First-principles data

* Nb4AlC2 (Cmcm, No. 63): DFT-r2SCAN spin polarization of the current (negative for minority spin) 0.00 %, minimum plasma frequency over all directions 2.54 eV, ħω_p (largest principal component) 4.19 eV, ρ0λ 17.9 10⁻¹⁶ Ω m², resistivity–mean free path product along the most favorable axis 11.4 10⁻¹⁶ Ω m², resistivity × electron MFP, worst axis 30.7 10⁻¹⁶ Ω m²
* zinc oxysulfate (P2_1/m, No. 11): r2SCAN+rVV10 crystallographic density Dx 3.98 g/cc, signed distance to the hull of all other phases (positive above) 17 meV per atom, cohesive energy (E_coh) 4.24 eV per atom
* RhTaO4 (I41md): DFT-r2SCAN κL along a at room temperature (BTE, r2SCAN) 15.35 W/(m·K), BTE-calculated b-direction phonon thermal conductivity κph at room temperature in r2SCAN 15.35 W/(m·K), lattice contribution to the c-axis thermal conductivity at room temperature from Boltzmann transport theory at the r2SCAN level 15.69 W/(m·K), phonon mean free path at 50% cumulative lattice thermal conductivity at room temperature (BTE, r2SCAN) 86.5 nm, average lattice thermal conductivity κL at room temperature without isotope scattering (Boltzmann transport equation, r2SCAN) 15.48 W/(m·K), 4-phonon to total scattering rate ratio for heat-carrying modes (phonon BTE, r2SCAN, 300 K) 4.9 %
* ilmenite cadmium titanate: r2SCANh computed electronic band gap 4.4 eV; vs experiment: CdTiO3 (R-3): band gap = 4.03 eV (film, 174.85 nm, UV-Vis transmission)
* orthorhombic La2TiO5: r2SCAN+U+rVV10 computed direct band gap 4.17 eV
* Sr3Hf2O7 (Ccce): DFT-r2SCAN electronic dielectric permittivity εel (r2SCAN meta-GGA) 3.89
* Eu2AsI (R-3m, No. 166): DFT-r2SCAN largest site-resolved magnetic moment 6.85 Bohr magnetons, saturation magnetization 1.22 T, E(lowest non-FM order) − E(FM) 5 meV per magnetic atom
* Pd7InAs2 (I4/mmm, No. 139): DFT-r2SCAN total magnetic moment per atom 0.0 Bohr magnetons per atom
* langasite-type STGS: r2SCANh computed electronic band gap 5.7 eV
* CaBeO2 (P2_12_12_1, No. 19): DFT-r2SCAN cell volume per atom 10 Å3/atom
* BaLaO (P4/nmm, No. 129): r2SCAN, with independent particles film k at 365 nm 0.99, film refractive index at 365 nm 1.18
* BaAg2SnS4 (I222, No. 23): DFT-r2SCAN high-frequency dielectric constant 6.15
* AgAuSe (C2/m, No. 12): DFT-r2SCAN crystallographic density Dx 9.22 g/cc, signed distance to the hull of all other phases (positive above) 7 meV per atom, cohesive energy (E_coh) 3.07 eV per atom, density of states at the Fermi level 0.06 per eV per atom
* ordered Sc2Mg0.5Zn2.5 (P4/mmm, No. 123): DFT-r2SCAN cell volume per atom 18 Å3/atom
* 2H-copper aluminum oxide (P6_3/mmc, No. 194): Boltzmann equation in r2SCAN fraction of the phonon thermal conductivity carried by interband tunneling at room temperature (r2SCAN BTE) 0.34 %, ratio of largest to smallest principal lattice thermal conductivity at room temperature from the phonon Boltzmann equation at the r²SCAN level 1.42, r2SCAN BTE phonon thermal conductivity κph in the direction of poorest heat conduction at room temperature 55.45 W/(m·K), mean phonon Γ/ω at room temperature (r2SCAN BTE) 1.42 %, average lattice thermal conductivity at room temperature (r2SCAN) 63.1 W/(m·K); vs experiment: CuAlO2 (delafossite, R-3m): thermal conductivity = 3.5 W/(m K) (298 K)
* Pr2RhAu (P2_1/m, No. 11): DFT-r2SCAN (remark: 4f moments left out) total magnetic moment per atom 0.0 Bohr magnetons per atom